zinc-blende indium phosphide by PBE -> electron effective mass m* 0.04 mₑ [experiment: electron mass 0.078 m_e (Γ valley)]
rock-salt SnSb (space group Fm-3m) by PBEsol -> electronic DOS in a window of about ±0.2 eV centered on the Fermi energy 0.474 states/eV per atom, mean magnitude of the group velocity on the Fermi surface 13.11 10⁵ m/s
CoNi2Si6 (space group I4/mmm), -0.5% biaxial strain in the (110) plane by SevenNet-l3i5 (machine-learned potential) -> volume 13.1 A^3/atom
Hf3ZrO8 (space group P-4m2) by PBE (remark: doubtful) -> harmonic mean of the directional hole effective masses 1.264 mₑ
Co3Ni3Sn4S4 (space group Cm), under biaxial strain of +0.8% in the (001) plane by PBEsol -> electronic DOS in a window of about ±0.4 eV centered on the Fermi energy 0.640 states/eV per atom, ΔE vs. the undeformed cell 1.045 meV atom⁻¹, mean in-plane normal stress in the tension-positive convention 1.339 GPa
PbCdTe2O6 (space group Pm) by PBEsol -> avg. NN distance at the Te site (3 neighbors) 1.917 Å
Mo2S3Se (space group P-3m1) by r2SCAN (remark: doubtful: it includes the strain energy of another functional's geometry) -> ΔE relative to the P3m1 configuration 0.702 meV atom⁻¹
ScGaMgO4 (space group R3m) by PBE -> theoretical minimum direct energy gap 3.131 eV
GaAlO3 (space group R32), in the unit cell of InAlO3 by LDA -> lowest optical-branch frequency at the BZ center (negative for an imaginary mode) 134.5 cm⁻¹, ε_∞ (isotropic average) 4.148, orientationally averaged refractive index in the long-wavelength limit 2.037, optical anisotropy Δn (n_e − n_o) -0.050
Zn2SSe (space group P3m1), under an applied pressure of 1.5 GPa by PBE+D3 -> volume 20.6 A^3/atom
Pd2Ni2SnSi3 (space group Pm) by PET-OMat-S (machine-learned potential) (remark: without LO-TO splitting) -> ω_max(Γ) 363 cm⁻¹
rutile vanadium dioxide (space group P42/mnm) by PBEsol -> volume 9.6 A^3/atom [experiment: volume 9.77 Å³/atom (diffraction)]